DFT results

Crystal & Space group & Case & Theory & Remark & top zone-centre optical mode [1/cm] & experimental value \\
\hline
Ta4NbTiC4 & C2/m & - & PET-OMat-S (machine-learned potential) & without LO-TO splitting & 679 & - \\
In$_5$BP$_6$ & Cm, no. 8 & - & GFN1-xTB (tight binding) & without LO-TO splitting & 533 & - \\
SnTi$_3$ & Pm$\bar{3}$m, no. 221 & - & PBE & without LO-TO splitting & 237 & - \\
CdS & P6$_3$mc, no. 186 & lattice fixed to that of CdSe & PET-MAD-S 1.6 (machine-learned potential) & without LO-TO splitting & 245 & CdS (F-43m): highest zone-centre phonon = 246 cm⁻¹ (film, 4.1 nm, 100 K, in situ resonant Raman) \\
Sn$_2$Ge$_2$SSe$_3$ & R$\bar{3}$m, no. 166 & - & PBE & without LO-TO splitting & 207 & - \\
GeSi$_5$ & Imm2, no. 44 & under uniaxial strain of +1% in the [001] direction & Tersoff (force field) & without LO-TO splitting & 529 & - \\
AcN & P6$_3$mc, no. 186 & - & PBEsol & without LO-TO splitting & 383 & - \\
cubic LaH$_2$ & - & under uniaxial strain of +0.75% in the [001] direction & PBEsol & without LO-TO splitting & 962 & - \\
VNb$_2$WO$_8$ & Pm, no. 6 & - & PET-OMat-S (machine-learned potential) & doubtful: it relaxed to a cell whose proportions differ from the given one's by over 8%; without LO-TO splitting & 764 & - \\
CrMnF$_4$ & Cmmm, no. 65 & - & PET-OMat-S (machine-learned potential) & without LO-TO splitting & 477 & - \\
PtIrPd$_2$Ge$_4$ & Pm, no. 6 & - & MACE-MPA-0 (machine-learned potential) & without LO-TO splitting & 222 & - \\
AuAgTe & Cmcm, no. 63 & - & PET-OMat-S+D3(BJ) (machine-learned potential) & doubtful: it relaxed to a cell whose proportions differ from the given one's by over 8%; without LO-TO splitting & 183 & - \\